Computed values

formula & symmetry & system & theory & remark & result & measured \\
\hline
AuZrBeLi & F-43m & - & GGA-PBEsol & - & effective mass of electrons 0.96 mₑ & - \\
TiZnBi & I4/mmm & - & PBEsol+DMFT & - & largest persistent d-electron local moment in the paramagnet 0.347 Bohr magnetons; largest instantaneous d-electron local moment 1.701 Bohr magnetons; quasiparticle mass renormalisation 1.322 & - \\
ordered InP0.875As0.125 & P3m1 & - & optB86b-vdW & doubtful: it includes the strain energy of another functional's geometry & E_f -0.18 eV per atom & - \\
Ga3Sr & R-3m & - & HSE06 & - & calculated bandgap 0.00 eV & - \\
Zn3Pd2NiRh3Al3 & Imm2 & - & optPBE-vdW & - & calculated bandgap 0.00 eV & - \\
Ni2Nb2GeSi & P4mm & - & RPA@r²SCAN & - & E_f -0.56 eV per atom & - \\
L12-ordered Pt3Co & - & - & LDA & - & magnetization M 0.63 μB per atom & saturation moment per atom = 0.61 μB \\
ScCsS2 & P6_3/mmc & - & GGA-PBEsol & - & lowest q = 0 optical phonon frequency ν_opt (minus sign if imaginary) 50.34 cm^-1; average lattice thermal conductivity at 300 K 3.911 W/(m K); κL (⊥ c, 300 K) 4.416 W/(m K); c-axis lattice thermal conductivity at 300 K 2.902 W/(m K); orientation-averaged phonon thermal conductivity at 300 K for isotopically pure material 3.918 W/(m K); mean electronic dielectric constant ε∞ 6.162 & - \\
GaVO3 & R-3 & in the VAlO3 lattice & GGA-PBEsol & - & lowest q = 0 optical phonon frequency ν_opt (minus sign if imaginary) 38.39 cm^-1 & - \\
Mg3ScGaO6 & R3m & - & r²SCAN & - & effective mass of electrons 0.51 mₑ & - \\
CdKPO4 & I-4 & - & r²SCAN & - & lowest q = 0 optical phonon frequency ν_opt (minus sign if imaginary) 36.38 cm^-1; mean electronic dielectric constant ε∞ 2.379; mean long-wavelength refractive index 1.542; optical anisotropy Δn (ne − no) -0.011 & - \\
As2OSeS & P1 & - & HSE06+D3(BJ) & - & average volume per atom 20.3 Å^3/atom & - \\